Computed values

We ran MACE-MPA-0 (machine-learned potential) on RuAg4 (R-3m, rhombohedral) and found that its formation energy is 0.2 eV per atom.
We ran vdW-DF3-opt2 on BeHg2O3 (Imm2, orthorhombic) and found that its cell volume per atom is 13 Å³/atom.
We ran HSE12s on WV3S6Te2 (P3m1, trigonal) and found that its magnetization M is 0.3 Bohr magnetons per atom.
When Rb2PdAgF6 (Fm-3m, cubic) is calculated with SevenNet-l3i5 (machine-learned potential), the formation energy is -2.0 eV per atom.
When MgCdZn3S5 (R3m, rhombohedral) is calculated with r2SCAN+D3(BJ), the cell volume per atom is 21 Å³/atom.
We ran PBEsol on Ba2GaSbO6 (Fm-3m, cubic) and found that its cell volume per atom is 13 Å³/atom.
We ran vdW-DF2 on CaTaVO6 (Cm) (remark: doubtful) and found that its m_e* is 3.05 m0.
We ran PBEsol on Ba2AlTaO6 (Fm-3m, cubic) and found that its computed smallest direct gap is 3.603 eV.
We ran PBEsol+U+D3(BJ)-ATM on ZnInGaTe2Se2 (C2) and found that its cell volume per atom is 27 Å³/atom.
We ran HSE06 on MgGaAlSeS2Te (P1, triclinic) and found that its max. Γ phonon freq. (computed cell) is 435.4 1/cm and its mixing energy relative to MgGaAlSe3Te and MgGaAlS3Te in the P1 structure is 2.244 meV/atom.
When Sr2OBr2 (Ibam, orthorhombic) is calculated with PBEsol, the static k value is 10.
When Ga4NAs2Sb (I-42m, tetragonal) is calculated with TASK, the orientationally averaged effective hole mass (harmonic average) is 0.198 m0.
We ran PBEsol on Ga7As6Bi (I-4m2, tetragonal) and found that its computed bandgap is 0.0 eV.
We ran v2-sregTM on Be2AgGaSe4 (I-42m) and found that its m_e* is 0.20 m0.
When InAlSe3 (Cc) is calculated with PET-MAD-S 1.6 (machine-learned potential), the formation energy is -0.8 eV per atom.
When B2 PdCu (Pm-3m) is calculated with r2SCAN, the a-axis length is 2.980 Å, the crystallographic density D_x is 10.67 g/cm3 and the average distance from each atom to its closest neighbor is 2.580 Å. Experiment gives it a = 2.988 Å.
When ZrTi2Se6 (P-3m1, trigonal) is calculated with rVV10 (remark: without LO-TO splitting), the maximum zone-center phonon frequency (no LO-TO splitting) is 274 1/cm.
We ran WC on SnHg5Se5Te (P3m1, trigonal) and found that its computed bandgap is 0.0 eV.
We ran HSE06 on InYO2 (P63/mmc, hexagonal) (cell parameters taken from InBiO2) and found that its density of states within about 0.2 eV of the Fermi energy is 0.144 states/eV per atom.
We ran MACE-MPA-0 (machine-learned potential) on Nb4B2SnO (P-6m2, hexagonal) and found that its formation energy is -0.7 eV per atom.
When SrIrAs (P63/mmc, hexagonal) is calculated with HSE12s, the cell volume per atom is 23 Å³/atom.
When Co2AlSi2 (P-3m1, trigonal) is calculated with PBEsol, the density of states within about 0.2 eV of the Fermi energy is 0.293 states/eV per atom.
We ran r2SCAN on CdHgSeTe (R3m, rhombohedral) and found that its a-axis length is 4.505 Å, its c is 44.05 Å, its crystallographic density D_x is 6.688 g/cm3, its average distance from each atom to its closest neighbor is 2.732 Å, its shortest center-to-vertex distance in the Cd coordination polyhedron is 2.709 Å and its distance from Cd to its farthest first-shell neighbor is 2.848 Å.
When Mo2PtS6 (C2/m, monoclinic) (cell parameters taken from Sn2PtS6) is calculated with rVV10 (remark: without LO-TO splitting), the maximum zone-center phonon frequency (no LO-TO splitting) is 364 1/cm.
We ran LDA on Li2MgZn (Fm-3m, cubic) (remark: without LO-TO splitting) and found that its maximum zone-center phonon frequency (no LO-TO splitting) is 373 1/cm.
We ran LDA on In4PAs3 (Amm2) and found that its formation energy is -0.2 eV per atom.
When Au2AgZn4 (R-3m, rhombohedral) is calculated with r2SCAN+SOC, the cell volume per atom is 16 Å³/atom.
We ran HSE06 on Mo2TaNbC4 (Pmm2, orthorhombic) and found that its formation energy is -0.3 eV per atom.
When wurtzite MgSe (P63mc, hexagonal) (under uniaxial strain of +2.25% in the [1-100] direction, other dimensions fixed) is calculated with LDA, the ΔE vs. the undeformed cell is 2.561 meV/atom and the applied uniaxial stress (σ > 0 for tension) is 1.623 GPa.
We ran HSE06 on Al3PSb2 (Imm2, orthorhombic) and found that its computed smallest direct gap is 1.537 eV.
We ran PBEsol on ZnCd4SSeTe3 (Cm, monoclinic) (cell parameters taken from Mg4ZnSSeTe3) (remark: without LO-TO splitting) and found that its maximum zone-center phonon frequency (no LO-TO splitting) is 275 1/cm.
We ran r2SCAN on ZrTi2CuO (I4/mcm, tetragonal) (cell parameters taken from ZrTi2PdO) and found that its average distance from each atom to its closest neighbor is 2.246 Å and its Cu-site bond length averaged over the 8 nearest neighbours is 2.774 Å.